rev-vdW-DF2 predicts that SnGeSe2 (No. 31) ((010)-plane biaxial strain: +2.4%) has a volume per atom of 26 Å^3/atom. PBEsol gives LaMn2Ge2 (I4/mmm) (spins alternating (100) planes) a volume per atom of 18 Å^3/atom. PET-MAD-S 1.6 (machine-learned potential) gives NaAlNBr (No. 160) (pressure: 3 GPa) a volume per atom of 21 Å^3/atom. PET-MAD-S 1.6 (machine-learned potential) gives HfO2 (P42/nmc) (-1.2% biaxial strain in the (100) plane) a volume per atom of 11 Å^3/atom. As measured, unstrained HfO2 (P21/c) has a volume of 11.53 Å³/atom (diffraction).